Computed values

Compound & Symmetry & System & Functional & Remark & Result & expt. \\
\hline
C$_{28}$H$_{12}$F$_{4}$N$_{4}$O$_{2}$S$_{2}$ & P$\bar{1}$, #2 & at 3 GPa & PET-OMat-S+D3(BJ) (machine-learned potential) & - & cell volume per atom 9.7 Å3/atom & C28H12F4N4O2S2 (P-1) at ambient pressure: volume = 11.58 Å³/atom (298 K, diffraction) \\
ILa$_{2}$O$_{4}$Yb & P4/mmm, #123 & (001) biaxial strain, ε$_{∥}$ = +3%, ε$_{⊥}$ = 0 & HSE06 & - & mean NN distance 2.509 Å; shortest I–neighbor distance in the first coordination shell 3.863 Å; longest I–neighbour distance in the first coordination sphere 4.129 Å & - \\
MnPd & P4/mmm, #123 & at 3 GPa & PBEsol & not the ground state & mean Fermi velocity ⟨v$_{F}$⟩ 5.340 10⁵ m/s; spin polarisation in the vicinity of the Fermi level -42.02 %; largest local magnetic moment (spin contribution) 3.701 μ_B & MnPd (CuAuI type, P4/mmm) at ambient pressure: ordered moment = 4.4 μB (for Mn, 298 K, neutron diffraction) \\
Co$_{7}$Ti & Fm$\bar{3}$m, #225 & -2.25% equibiaxial strain in (001) & MEAM (force field) & - & ΔE vs. the undeformed cell 4.644 meV per atom; average in-plane stress (σ$_{xx}$ + σ$_{yy}$)/2 (tensile > 0) -3.285 GPa & - \\
Fe$_{2}$PdPtTe$_{8}$ & C2/m, #12 & +2% equibiaxial strain in (001) & PET-OMat-S (machine-learned potential) & - & cell volume per atom 25.1 Å3/atom & - \\
Bi$_{2}$CaGa$_{2}$ & P6$_{3}$/mmc, #194 & - & PBEsol & - & cell volume per atom 29.5 Å3/atom & - \\
O$_{8}$Si$_{2}$SnZr & I$\bar{4}$, #82 & -3% equibiaxial strain in (001) & PBEsol & - & cell volume per atom 9.5 Å3/atom & - \\
C$_{3}$H$_{6}$S & P2$_{1}$/c, #14 & at 3 GPa & rVV10 & doubtful & b 3.796 Å & - \\
RuWO4 & I41md & - & SevenNet-0 (machine-learned potential) & - & cell volume per atom 11.5 Å3/atom & - \\
cotunnite (lead dichloride) & Pnma, #62 & +1.5% [010]/[100] shear strain & PBEsol & doubtful & average electron effective mass 0.58 m_e & - \\
barium hexafluorostannate & Fm$\bar{3}$m, #225 & +1.6% equibiaxial strain in (111) & GW (G₀W₀@r²SCAN) & - & calculated E$_{g}$ (direct) 10.41 eV & - \\
CrNV$_{2}$Zn & P4/mmm, #123 & - & r2SCAN & doubtful & calculated bandgap 0.00 eV & - \\
PbSrSbBr & R3m & - & rev-vdW-DF2 & - & orientationally averaged effective hole mass (harmonic average) 0.480 m_e; polycrystalline shear modulus in the Voigt-Reuss-Hill approximation 12.84 GPa; E$_{Hill}$ 32.46 GPa; elastic modulus C$_{11}$ 52.04 GPa; elastic modulus C$_{12}$ 15.34 GPa & - \\
IrCo2Ni8 & C2/m & -1% uniaxial strain along [010] & r2SCAN & - & calculated bandgap 0.00 eV & - \\
Cd2Hg3S2Se3 & Cm & -3.6% biaxial strain in the (100) plane, other dimensions held & PBEsol & - & ΔE vs. the undeformed cell 29.88 meV per atom; average in-plane stress (σ$_{xx}$ + σ$_{yy}$)/2 (tensile > 0) -5.068 GPa & - \\
Se$_{3}$Sn$_{2}$Zn & I4/mmm, #139 & - & LDA & - & formation energy per atom -0.37 eV per atom & - \\